First-principles data

At the rev-vdW-DF2 level, Pd3Pb (Pm-3m) shows an average DOS within approximately ±0.2 eV of the Fermi level of 0.339 states/eV per atom, an average electron speed at the Fermi level of 2.300 10⁵ m/s, an isotropic shear modulus μ (Hill approximation) of 45.82 GPa, a polycrystalline Young's modulus (Hill) of 123.0 GPa, a C11 of 174.9 GPa and a C12 of 108.3 GPa.

According to PET-OMAD-S (machine-learned potential), ordered Sr0.25Ca0.75 (Pm-3m) has a cell volume per atom of 43 Å3/atom.

According to LDA, ordered Cd0.75Hg0.25S (P-43m) has an E_form of -0.6 eV per atom.

At the PBEsol level, NbPt2 (Immm) shows an average DOS within approximately ±0.2 eV of the Fermi level of 0.531 states/eV per atom, an average electron speed at the Fermi level of 6.272 10⁵ m/s, an isotropic shear modulus μ (Hill approximation) of 124.3 GPa, a polycrystalline Young's modulus (Hill) of 324.0 GPa, a Poisson's ratio from the Hill-averaged bulk and shear moduli of 0.304 and a polycrystalline longitudinal sound velocity of 5.059 km s⁻¹.

According to LDA (VWN), boron nitride (P-6m2) ((0001)-plane biaxial strain: -3%) has a calculated band gap of 4.3 eV. Experimentally, unstrained BN (P-6m2) has an optical gap of 6.04 eV (deep-UV cryogenic micro-photoluminescence of the exciton).

According to PBEsol, Cu3Au-type Pt3Sn (under 12 GPa pressure) has a calculated band gap of 0.0 eV.

At the PBEsol level, ordered Mg0.5Zn0.5O (P-4m2) ((100)-plane biaxial strain: +0.8%) shows a Poisson's ratio from the Hill-averaged bulk and shear moduli of 0.350, a polycrystalline longitudinal sound velocity of 6.605 km s⁻¹, a vt (polycrystal) of 3.173 km s⁻¹ and a ΘD (elastic) of 465.1 K.

According to EAM (force field), hcp rhenium has a cell volume per atom of 15 Å3/atom. When it is measured, the volume is 14.71 Å³/atom (diffraction).

At the MACE-MPA-0 (machine-learned potential) level, NaZnN (F-43m) (remark: doubtful: the cell is unstable against strain in DFT) shows a C11 of 214.2 GPa, a C12 of 24.57 GPa and a C44 of -103.2 GPa.

According to PBE, TiTaGe2 (Pmmm) has an average DOS within approximately ±0.2 eV of the Fermi level of 0.742 states/eV per atom and an average electron speed at the Fermi level of 3.844 10⁵ m/s.

At the HSE06@PBE level, NaLiO (F-43m) shows a calculated band gap of 4.6 eV.

At the PET-OMAD-S (machine-learned potential) level, diamond-cubic Ge (Fd-3m) (at 4.5 GPa) (remark: without LO-TO splitting) shows a highest Γ-point phonon frequency of 304 cm^-1. In the lab, Ge (diamond, Fd-3m) at ambient pressure shows a highest zone-centre phonon of 300.7 cm⁻¹ (single crystal, 298 K, Raman scattering).